Calculated properties

Q: What does r²SCAN give for WMn16Rh15Si16 (space group Cm)?
A: The shear modulus is 72 GPa and the Young's modulus of elasticity is 187 GPa.

Q: What does r²SCAN give for LiSc4O5 (space group I4/m)?
A: The bulk modulus is 176 GPa.

Task: estimate the r²SCAN result for Eu3CdO (space group Pm-3m).
Answer: formation enthalpy -1.4 eV atom⁻¹

Q: What does r²SCAN+rVV10 give for the (103) surface of Sc3SbTe2 (space group Immm)?
A: The vacuum work function is 3.5 eV.

Task: estimate the r²SCAN+rVV10 result for Rb4SnO3 (space group Pbca).
Answer: volume per atom 24 A^3/atom

Task: estimate the HSE result for Cu2BeSiTe4 (space group I-4).
Answer: theoretical smallest direct band-gap energy E_g,dir 1.78 eV, theoretical energy gap including spin-orbit interaction 1.27 eV, crystallographic density D_x 5.57 g/cm3 and formation energy ΔE_cp relative to the most competing phases -13 meV per atom

Task: estimate the r²SCAN+rVV10 result for Sm2InTe (space group R-3m).
Answer: volume per atom 31 A^3/atom

Q: What does a search for surface states (r²SCAN) give for Ti2SnO6 (space group P-31m) (remark: may differ on a face or cut of like energy)?
A: The theoretical intrusion of empty surface bands into the bulk gap is 0.00 eV, the theoretical extent of occupied surface states into the band gap is 0.00 eV and the theoretical portion of the bandgap spanned by surface states is 0.00 eV.

Q: What does HSE give for Ba3Ir(CN)3 (space group P6_3/m)?
A: The formation enthalpy is -0.7 eV atom⁻¹.

Q: What does r²SCANh give for AlSb?
A: The volume per atom is 29 A^3/atom.
Measurements on it find a volume of 28.86 Å³/atom (diffraction).

Q: What does r²SCAN+rVV10 give for the (11-20) face of Ba3Sn2 (space group R-3)?
A: The surface energy is 0.6 J/m^2.

Task: estimate the r²SCAN result for the (11-21) surface of LaMgAg (space group P-62m).
Answer: surface energy 0.9 J/m^2